Within MACE-MPA-0+D3(BJ) (machine-learned potential), rhombohedral AlFeBi2O6 (space group R3) (sheared by +2.25% between the [1-100] and [0001] axes) is found to have an E_strain of 0.934 meV atom⁻¹ and a shear stress τ of 1.097 GPa.
Within mBJ, calcite-type NiCO3 ((0001) in-plane biaxial strain of +0.5%) is found to have a largest on-site spin moment of 1.824 μ_B. Experimentally, NiCO3 (R-3c) has an ordered moment of 1.9 μB (for Ni, at 4.5 K, by neutron diffraction, on a powder).
tetragonal Ga6PdMg (space group P4/mmm) was studied in DFT-PBE, where its volume equals 19.0 Å³ per atom.
Within SevenNet-l3i5 (machine-learned potential), monoclinic MoW3GeSi7 (space group Cm) ((001) in-plane biaxial strain of +3.6%) is found to have a volume of 14.5 Å³ per atom.
Within DFT (LDA), Ba2FeMoSe6 (space group I4/m) (at 1.5 GPa) (remark: doubtful) is found to have a mean density of states in a window of roughly ±0.2 eV centred on EF of 0.605 states/eV per atom, a spin polarisation of the electronic states near the Fermi level of -62.66 % and a largest on-site spin moment of 2.322 μ_B.
trigonal GaInSSe (space group P3m1) ((0001) in-plane biaxial strain of +4.5%) was studied in PBE+D3(BJ), where its calculated direct band gap equals 0.312 eV.
Within DFT-PBE, Al4B3P7 (space group Cm) (-0.5% biaxial strain in the (001) plane) (remark: doubtful) is found to have an electron effective mass of 0.42 m0.
Within DFT-PBE, orthorhombic Co5Fe3 (space group Pmm2) (uniaxial strain ∥ [001]: -1.5%) is found to have a magnetization M of 2.09 μB/atom.
TiVO4 (space group I-4m2) (started as Imm2) was studied in DFT-PBEsol, where its mean density of states in a window of roughly ±0.4 eV centred on EF equals 0.446 states/eV per atom, its spin polarisation of the electronic states near the Fermi level equals 83.60 %, its largest on-site spin moment equals 0.711 μ_B and its E − E(Pmc21) equals -11.99 meV atom⁻¹.
hexagonal SnCdSe2 (space group P-6m2) (pressurized to 6 GPa) was studied in rVV10, where its mean density of states in a window of roughly ±0.2 eV centred on EF equals 0.486 states/eV per atom.
Within DFT-PBE, fcc Fe (space group Fm-3m) (remark: not the ground state) is found to have a magnetization M of 1.05 μB/atom. In experiments on Fe (fcc, Fm-3m), the saturation moment per atom is 2.5 μB (film, metastable fcc, epitaxial, high-spin, lattice constant 3.65 A).
Within DFT (LDA), PbSe (space group Cmcm) is found to have a volume of 26.8 Å³ per atom. Experiment gives PbSe (Fm-3m) a volume of 28.71 Å³/atom (diffraction).
rhombohedral NiCu7O8 (space group R-3m) was studied in PBE+U, where its volume equals 10.0 Å³ per atom.
Within r2SCAN+rVV10, K2ClBr (space group R-3m) (-3% biaxial strain in the (0001) plane) is found to have a volume of 31.7 Å³ per atom.
Cd2HgSeTe2 (space group P3m1) was studied in SevenNet-0 (machine-learned potential), where its lowest zone-centre optic mode frequency (negative when imaginary) equals 23.09 cm^-1.
A 2D slab of HfS2 was studied in DFT-PBEsol, where its electron affinity χ equals 5.18 eV.
tetragonal TlCr2 (space group I4/mmm) ((001) in-plane biaxial strain of -3%) was studied in DFT (r2SCAN), where its volume equals 14.8 Å³ per atom.
orthorhombic PdTiSi4 (space group Amm2) was studied in DFT-PBEsol, where its volume equals 14.2 Å³ per atom.
thiogallate-type Al2CdS4 ((110) in-plane biaxial strain of +2%) was studied in DFT-PBEsol, where its lattice parameter c equals 10.37 Å, its density equals 3.078 g cm⁻³, its mean NN distance equals 2.307 Å, its d_min(Al–first shell) equals 2.271 Å, its longest center-to-vertex distance in the Al coordination polyhedron equals 2.283 Å and its εzz (z normal to the (110) plane) equals -1.214 %. As measured, unstrained Al2CdS4 (tetragonal, I-4) has c = 10.3 Å. As measured, unstrained Al2CdS4 (thiogallate, I-4) has a density of 3.06 g/cm³.
Within DFT-PBE, orthorhombic NbTa2PO10 (space group Amm2) is found to have a calculated direct band gap of 3.344 eV.
Within PET-MAD-S 1.6 (machine-learned potential), NaCuSe (space group P4/nmm) (+2.4% uniaxial strain along [110], other dimensions held) is found to have an E_strain of 2.112 meV atom⁻¹ and a tension-positive uniaxial stress of 1.429 GPa.
Within PBE0, R-phase FeBiO3 (pressurized to 15 GPa) is found to have a magnetization M of 0.00 μB/atom. Experimentally, FeBiO3 (perovskite) has a saturation moment per atom of 0.01 μB (in a saturating field, 5 K, weak ferromagnetism of canted antiferromagnet, epitaxial film, SQUID magnetometry).
monoclinic CoNi2MnB2 (space group Cm) was studied in DFT-PBE (remark: doubtful: it includes the strain energy of another functional's geometry), where its formation energy from the elements equals -0.25 eV/atom.
Mo7CrN8 (space group P3m1) was studied in DFT-PBEsol, where its formation energy from the elements equals -0.64 eV/atom.